Simulation summary

Ag2F3 [No. 123] by LDA (VWN) -> electronic density of states near the Fermi level (within about 0.2 eV) 0.413 states/eV per atom
C10H5F5Fe [No. 11], at a pressure of 1 GPa by HSE06+D3 -> volume 10.1 Å³ per atom; vs measured: C10H5F5Fe (P21/m) at ambient pressure: volume = 10.81 Å³/atom (100 K, diffraction)
CuAu5Ga2Bi2 [No. 156] by PET-OMat-S (machine-learned potential) -> K_0 60 GPa
Ba3TiO5 [P-43m] by PBEsol -> G_VRH 21.60 GPa, Young's modulus E in the Hill approximation 59.21 GPa, C11 99.16 GPa, C12 64.75 GPa, C44 25.16 GPa
Lu3O [No. 193] by SevenNet-0 (machine-learned potential) -> G_VRH 51.55 GPa, Young's modulus E in the Hill approximation 141.5 GPa, C11 238.7 GPa, C12 136.7 GPa, C13 148.7 GPa, C33 356.6 GPa
HfMo3N4 [No. 12] by vdW-DF-cx -> electronic density of states near the Fermi level (within about 0.2 eV) 0.372 states/eV per atom
C18H14O2Se2 [No. 2] by HSE06+D3(BJ) (remark: doubtful) -> m_h* (harmonic average over directions) 1.472 m_e
MgPd4O8 [No. 166], [11-20], [1-100] shear strain component = +2.4% by r2SCAN (remark: doubtful: the cells may differ in a second way, such as a distortion that only some of them made, so their differences needn't come from the stated change) -> electronic density of states near the Fermi level (within about 0.4 eV) 0.461 states/eV per atom
NiSeO4 [No. 63] by PBEsol (remark: not the ground state) -> G_VRH 46.73 GPa, Young's modulus E in the Hill approximation 118.3 GPa, largest atomic spin magnetic moment 1.582 μB, ν_H 0.266, longitudinal sound velocity v_l (polycrystalline) 5.479 km s⁻¹, transverse wave speed c_T in a polycrystalline solid 3.093 km s⁻¹
AuZrP2 [No. 129] by PBEsol (remark: without LO-TO splitting) -> highest optical phonon frequency at Γ 328 cm-1
Ta4BC [No. 127] by HSE12s -> computed band-gap energy 0.00 eV
Mg3Sn2ZnO6 [P4mm] by r²SCAN+D3(BJ) -> m_h* (harmonic average over directions) 2.014 m_e
TaSSe, sheet, +3% uniaxial strain along a shortest lattice vector by r2SCAN -> mean NN distance 2.502 Å, thickness t measured between outermost atomic centres 3.184 Å, shortest Se–neighbor distance in the first coordination shell 2.591 Å, longest center-to-vertex distance in the Se coordination polyhedron 2.623 Å, lateral strain ε_lat (in-plane) -1.054 %
YFeIn [C2/m], at 6 GPa by r2SCAN -> electronic density of states near the Fermi level (within about 0.2 eV) 0.664 states/eV per atom, degree of spin polarisation around E_F -12.27 %, largest atomic spin magnetic moment 1.504 μB
C7H4F2Se [P21/m], at 1 GPa by r²SCAN+D3(BJ) (remark: doubtful: the cell isn't fully relaxed) -> m_h* (harmonic average over directions) 0.691 m_e
YZnAl [No. 194] by PBEsol -> volume 20.1 Å³ per atom
Hf2Ni3CuAl2 [No. 156], at a pressure of 6 GPa by LDA -> computed band-gap energy 0.00 eV
CuO2F [No. 20], keeping the AuO2F lattice by HSE06+D3(BJ) -> computed band-gap energy 1.38 eV
TiMoCo3Pt3 [No. 115] by TM (remark: doubtful: it includes the strain energy of another functional's geometry) -> formation energy -0.30 eV/atom
CoNi3Ge2Si2 [Amm2] by rMS-RPBEl (remark: doubtful: it includes the strain energy of another functional's geometry) -> formation energy -0.33 eV/atom
W2Ru5Ni [No. 38], biaxial ε_∥ = -2%, (001) plane by LDA -> computed band-gap energy 0.00 eV
YRh2B2C [No. 139], at a pressure of 20 GPa by PBEsol -> minimum optical phonon frequency ω_min at the Γ point (imaginary modes negative) 120.2 cm-1
Mo2Ni [I4/mcm], +1.6% biaxial strain in the (001) plane, other dimensions held by LDA -> electronic density of states near the Fermi level (within about 0.2 eV) 1.094 states/eV per atom
VSiC2 [No. 156], ε_[11-20] = -1%, uniaxial by MACE-MPA-0 (machine-learned potential) -> volume 11.0 Å³ per atom